With v2-sregTM, we obtain for silver aluminum telluride (110) [Pmn2_1] (7.9 Å film) a calculated direct band gap of 1.891 eV. In experiments on bulk AgAlTe2 (chalcopyrite, I-42d), the band gap is 2.27 eV (direct).
Calculations on Sr2TiO3F2 (100) [P4/nmm] (3.8 Å film) with BEEF-vdW yield a calculated direct band gap of 3.881 eV.
With v2-sregTM, we obtain for potassium hexafluoronickelate(IV) [Fm-3m] a calculated direct band gap of 2.347 eV.
With rVV10, we obtain for a free-standing 2D crystal of titanium dibromide [C2/m] (2 layers) a calculated direct band gap of 0.299 eV.
Calculations on a (110) slab of sodium strontium arsenide NaSrAs [F-43m] (12.6 Å film) with r2SCAN yield a calculated direct band gap of 1.317 eV.
With HSEsol, we obtain for Al4PAsSb2 [Cm] a calculated direct band gap of 1.599 eV.
Calculations on GaAl3As3Sb (11-20) [P3m1] (8.2 Å film) with MS-PBEl yield a calculated direct band gap of 1.667 eV.
Calculations on a (001) slab of strontium yttrium copper selenide SrYCuSe3 [P2_1/m] (8.7 Å film) with mTASK yield a calculated direct band gap of 2.363 eV.
Calculations on HfPo (10-10) [P6_3/mmc] (6.4 Å film) with HSEsol yield a calculated direct band gap of 0.675 eV.
Calculations on a (11-20) film of Y2CF2 (about 7 Å thick (on the ordered crystal's own axes), with Bi for the outermost Y) with HSEsol yield a calculated direct band gap of 1.520 eV.
With HSEsol, we obtain for a (010) slab of beryllium mercury telluride BeHg4Te5 [Cm] (8.9 Å film) a calculated direct band gap of 1.482 eV.
With HSE06, we obtain for ordered InP0.5As0.5 (010) [Pmc2_1] (14.6 Å film) a calculated direct band gap of 1.293 eV.
With HSE06, we obtain for Cu2CdSiS4 (100) [I-42m] (10.8 Å film) a calculated direct band gap of 2.234 eV. In experiments on bulk Cu2CdSiS4 (orthorhombic, Pmn21), the band gap is 2.45 eV.
With HISS+SOC, we obtain for a (100) slab of strontium lead selenide Sr4PbSe5 [I4/m] (4.9 Å film) a calculated direct band gap of 1.124 eV.
With HSE06, we obtain for perovskite SrHfS3 [Pnma] a calculated direct band gap of 2.320 eV.
With r²SCAN+rVV10, we obtain for the (010) surface of FrRbCu2Te2 [Cm] (4.3 Å film) a calculated direct band gap of 1.801 eV.
Calculations on a (10-10) slab of strontium calcium oxide SrCa2O3 [P-3m1] (12.0 Å film) with HSE06 yield a calculated direct band gap of 1.610 eV.
With r²SCAN+D3(BJ)-ATM, we obtain for the (100) surface of RaBe2P2 [I4/mmm] (9.4 Å film) a calculated direct band gap of 0.448 eV.
With HSE06, we obtain for a (100) slab of beryllium mercury sulfide BeHgS2 [Pmn2_1] (5.5 Å film) a calculated direct band gap of 3.103 eV.
Calculations on lead metastannate (11-20) [R-3] (8.2 Å film) with PBEsol yield a calculated direct band gap of 2.468 eV. In experiments on bulk PbSnO3 (Fd-3m), the band gap is 2.8 eV (powder, UV-vis diffuse reflectance).
With HSEsol, we obtain for a (010) film of BaZnP (about 12 Å thick (on the ordered crystal's own axes), with Cu for the outermost Zn) a calculated direct band gap of 0.932 eV.
With HSE06+D3(BJ), we obtain for the indium gallium selenide InGaSe3 [Cmc2_1] a calculated direct band gap of 1.945 eV and a directional harmonic mean hole mass ⟨1/mh*⟩⁻¹ of 0.595 m_0.
Calculations on a (11-20) slab of francium lutetium sulfide FrLuS2 [R-3m] (9.9 Å film) with LDA yield a calculated direct band gap of 1.765 eV.
Calculations on ordered Sn0.5Ge0.5Te (100) [Fdd2] (10.8 Å film) with HSE06 yield a calculated direct band gap of 0.511 eV.
With HSE06, we obtain for a (100) slab of rubidium nickel sulfide Rb2NiS2 [Immm] (10.3 Å film) a calculated direct band gap of 1.062 eV.
With HSE06+D3(BJ), we obtain for titanium disulfide [R3m] a calculated direct band gap of 1.709 eV.
Calculations on Ra2TeF2 (100) [I4/mmm] (4.4 Å film) with HSE06 yield a calculated direct band gap of 2.295 eV.
Calculations on a free-standing 2D crystal of AsSeCl [P6_3mc] (2 layers) with HSE06+D3(BJ) yield a calculated direct band gap of 1.399 eV.
With HSEsol, we obtain for a (10-10) slab of cadmium gallium hafnium oxide CdGa2HfO6 [P-3m1] (5.9 Å film) a calculated direct band gap of 3.063 eV.
With HSEsol, we obtain for the (010) surface of CdZnO2 [Pna21] (13.7 Å film) a calculated direct band gap of 1.877 eV.
With r2SCAN, we obtain for BeCN2 [I-4m2] a calculated direct band gap of 4.591 eV.
With MS-PBEl, we obtain for a (100) slab of barium strontium cadmium arsenide BaSrCdAs2 [Cmc2_1] (9.0 Å film) a calculated direct band gap of 0.884 eV.